DFT results

At the BEEF-vdW level, TaAl₂C₂ in C2/c, monoclinic shows an E_f of 0.0 eV atom⁻¹.
At the GGA-PBEsol level, CsHBr₂ in I4/mcm, tetragonal shows a Voigt–Reuss–Hill shear modulus of 4.93 GPa, a modulus of elasticity (Hill average) of 12.88 GPa, a single-crystal elastic constant C11 of 17.25 GPa, a single-crystal elastic constant C12 of 10.05 GPa and a single-crystal elastic constant C13 of 7.77 GPa.
At the PET-MAD-S 1.6 (machine-learned potential) level, wurtzite indium antimonide shows a volume per atom of 35 Å^3/atom. In the lab, InSb (F-43m) shows a volume of 34.12 Å³/atom (diffraction).
According to r2SCAN meta-GGA, MnCrV₄ in P4/mmm, tetragonal (+2.4% biaxial strain in (100), no Poisson relaxation) has an average DOS within approximately ±0.2 eV of the Fermi level of 0.855 states/eV per atom and a mean in-plane stress σ_∥ (positive = tensile) of 11.55 GPa.
At the B1WC level, Zn₂Cd₂Se₃Te in C2, monoclinic (+1% equibiaxial strain in (001)) shows a theoretical minimum direct band gap of 1.502 eV.
According to MS-PBEl, Ga₄Ta₂Sc in I4/mmm, tetragonal has an average DOS within approximately ±0.2 eV of the Fermi level of 0.372 states/eV per atom.
According to rev-vdW-DF2, Mo₂S₂SeTe in P3m1, trigonal (-2% equibiaxial strain in (0001)) has a softest optical mode frequency at q = 0 (negative if unstable) of 29.74 cm⁻¹.
At the GGA-PBEsol level, CsCl-type strontium telluride (at 2 GPa) (remark: doubtful: the gap is so narrow that the bands may be inverted) shows a direction-averaged hole mass m_h (harmonic mean) of 0.235 mₑ.
According to r2SCAN meta-GGA, W₂Nb₅ in R3̄m, rhombohedral has a theoretical energy band gap of 0.0 eV.
According to MACE-MPA-0 (machine-learned potential), Ca₄O₂TeSe in Amm2, orthorhombic has a Voigt–Reuss–Hill shear modulus of 13.63 GPa, a modulus of elasticity (Hill average) of 37.49 GPa, a Poisson's ratio (Voigt–Reuss–Hill average) of 0.375, a longitudinal wave speed c_L in a polycrystal of 4.353 km/s, a v_t (polycrystal) of 1.946 km/s and a Θ_D (elastic) of 229.8 K.
According to WC, divanadium carbide (V₂C) in P3̄m1, trigonal (remark: doubtful) has a mean magnitude of the group velocity on the Fermi surface of 2.088 10⁵ m/s.
At the r2SCAN meta-GGA level, TaSiCSn in Pmm2, orthorhombic shows a 589 nm reflectivity of 45.78 %, a n at 589 nm of 2.821, an optical constant k at λ = 589 nm of 2.492, a n at 193 nm of 1.781 and an optical constant k at λ = 193 nm of 2.188.
According to HSE06 hybrid DFT, RhCs₂Br₅ in P4/mmm, tetragonal (remark: doubtful) has a theoretical energy band gap of 0.8 eV.
According to r2SCAN meta-GGA, TlAs2 in P6/mmm has a volume per atom of 23 Å^3/atom.
At the MS-PBEl level, NiTa₇ in I4/mmm, tetragonal shows a volume per atom of 17 Å^3/atom.
At the PBEsol+U level, LiGdMg₂ in I4/mmm, tetragonal (in the unit cell of Mg₂GdAg) shows a magnetic moment of 0.0 μB/atom.
According to rVV10, C₅H₈N₄O₄ in Cc, monoclinic (at 4 GPa) (remark: doubtful: two programs disagree under rVV10) has an electron effective mass of 3.57 mₑ.
At the r²SCAN+SOC level, In₂Cu₉Ge in P4/mmm, tetragonal (+1% equibiaxial strain in (110)) shows a volume per atom of 13 Å^3/atom.
According to GGA-PBEsol, Zr₈Ti in P6/mmm, hexagonal has a softest optical mode frequency at q = 0 (negative if unstable) of 73.11 cm⁻¹.
According to B1WC, OsAsP in P2/m, monoclinic has a theoretical energy band gap of 1.4 eV.
According to r2SCAN meta-GGA, Ga2Al6N6AsP in Cm (+2% uniaxial strain along [100]) has a longest P–neighbour distance in the first coordination sphere of 2.300 Å and an average transverse strain of -0.398 %.
At the HSE06 hybrid DFT level, KBiSTe in R3m (R3m order with 33% unlike pairs) shows a volume per atom of 32 Å^3/atom.
At the r²SCAN+rVV10 level, Ir₂Cu₂Ag₂Ni in P1, triclinic (ordered, space group P1, 68% unlike pairs) shows an average DOS within approximately ±0.4 eV of the Fermi level of 1.012 states/eV per atom.
According to GGA-PBEsol, Pt2Ni3Ge4 in P3m1 has a volume per atom of 15 Å^3/atom.